Computed values

crystal	symmetry	system	method	remark	result	expt.
perite PbBiO2Cl	-	+4.5% shear strain between [010] and [001]	DFT (r2SCAN)	-	calculated band gap 2.53 eV	PbBiO2Cl (Cmcm): optical gap 2.45 eV (at an unstated temperature, by diffuse reflectance, on a powder)
CuGaS2	P3m1, trigonal	+2% biaxial strain in the (10-10) plane, other dimensions held	DFT-PBE	-	energy relative to the unstrained cell 7.363 meV/atom; mean in-plane stress, positive in tension 2.841 GPa	-
Ga2AlInO6	R3, rhombohedral	-	DFT-PBE	-	volume 10.4 Å³/atom	-
NbMnB4	Pmmm, orthorhombic	-	DFT-PBEsol	-	energy of formation -0.50 eV/atom	-
TiTaC2	P2/m, monoclinic	-	MACE-MPA-0 (machine-learned potential)	-	energy of formation -0.83 eV/atom	-
Ba3ZrSn2O9	Pmmm	on the lattice of Ba3ZrTi2O9	r2SCAN+rVV10	doubtful	hole mass (harmonic mean over directions) 1.167 m_e	-
In2GaSe2S	-	sheet, +1.5% uniaxial strain along a shortest lattice vector	HSE06@PBE	-	electron affinity 4.16 eV	-
FeOCl	P2/c, monoclinic	+1% uniaxial strain along [100]	revTPSS	-	net moment 0.00 μB/atom	-
Hf2TiMoSi4	Pm	-2% biaxial strain in the (001) plane	DFT-PBE	-	density of states within about 0.2 eV of the Fermi level 0.505 states/eV per atom; energy relative to the unstrained cell 10.74 meV/atom; mean in-plane stress, positive in tension -5.395 GPa	-
β-Si3N4	P63/m, hexagonal	-	RPBE	doubtful: it includes the strain energy of another functional's geometry	energy of formation -0.82 eV/atom	formation enthalpy -828 kJ/mol (powder, 298.15 K, fluorine combustion calorimetry)
ZrTi2N3	P-3m1	-3% biaxial strain in the (0001) plane	DFT-PBEsol	-	strain normal to the (0001) plane 2.458 %	-
wurtzite InN	-	-	r2SCAN0	-	calculated band gap 1.49 eV	band gap 0.7 eV (photoluminescence)
CdSb4Te7	P-3m1, trigonal	-	rVV10	-	volume 33.3 Å³/atom	-
cubic K2TeCl6	Fm-3m, cubic	at 1 GPa	DFT-PBEsol	-	calculated smallest direct gap 2.599 eV	-
CoRu	P2/m, monoclinic	-	MACE-MPA-0 (machine-learned potential)	-	bulk modulus 249 GPa	-
In2Al3P2As3	Imm2, orthorhombic	-	revPBE+D3(BJ)	-	lowest optical phonon at the zone centre (negative if imaginary) 47.35 cm⁻¹	-
Zn2SeTe	P3m1, trigonal	-	DFT-PBEsol	-	bulk modulus 63 GPa	-
SnSe	P63/mmc, hexagonal	-	DFT (LDA)	-	transverse speed of sound in a polycrystal 1.982 km/s; elastic Debye temperature 223.3 K	SnSe (Pnma): transverse speed of sound 1250 m/s (ultrasonic pulse echo), Debye temperature 141 K (from elastic constants, ultrasonic pulse echo)
Mg4N	Pm-3m, cubic	-	SevenNet-l3i5 (machine-learned potential)	without LO-TO splitting	top optical phonon 496 cm-1	-
α-BeO	-	+1.6% biaxial strain in the (10-10) plane	revPBE+D3(BJ)	-	volume 7.0 Å³/atom	unstrained BeO (P63mc): volume 6.90 Å³/atom (diffraction)
TaTiRu2Co2	Imm2, orthorhombic	-	DFT-PBEsol	-	density of states within about 0.2 eV of the Fermi level 1.201 states/eV per atom	-
δ-TaN	Fm-3m, cubic	-	LAK	-	volume 10.9 Å³/atom	TaN (P6/mmm): volume 11.31 Å³/atom (diffraction)
Co6CrGe6	P6/mmm, hexagonal	-	DFT-PBE	-	volume 13.0 Å³/atom	-
HfVSe4	Pc, monoclinic	-	DFT (LDA)	-	net moment 0.17 μB/atom	-
WMoS3Se	-	freestanding sheet, +0.8% uniaxial strain in its plane, at right angles to a shortest lattice vector	GLLB-SC	doubtful	hole mass (harmonic mean over directions) 2.295 m_e	-
NiAgCu2	P4/mmm, tetragonal	-	DFT-PBE	doubtful	density of states within about 0.2 eV of the Fermi level 0.527 states/eV per atom; mean Fermi velocity 4.907 10⁵ m/s	-
NaSbSeTe	-	sheet, -1.2% uniaxial strain along a shortest lattice vector	HSEsol	-	electron affinity 4.35 eV	-
Al4Te2SeS	P3m1, trigonal	-	r2SCAN+D3(BJ)-ATM+SOC	-	hole mass (harmonic mean over directions) 0.314 m_e	-
WMoS2Se2	P-6m2, hexagonal	-	r2SCAN+D3(BJ)	without LO-TO splitting	top optical phonon 463 cm-1	-
GaIn2BP4	Pm, monoclinic	-	DFT-PBE	doubtful: the gap is so narrow that the bands may be inverted	mean electron mass 0.13 m_e	-
Mn2Ir4HgGe	R-3m, rhombohedral	-	SevenNet-l3i5 (machine-learned potential)	-	elastic constant C44 34.17 GPa; Poisson's ratio (Hill average) 0.397; longitudinal speed of sound in a polycrystal 3.413 km/s; transverse speed of sound in a polycrystal 1.409 km/s; elastic Debye temperature 193.4 K	-
PdRu3GeSi3	Pm, monoclinic	-	DFT (r2SCAN)	-	calculated band gap 0.00 eV	-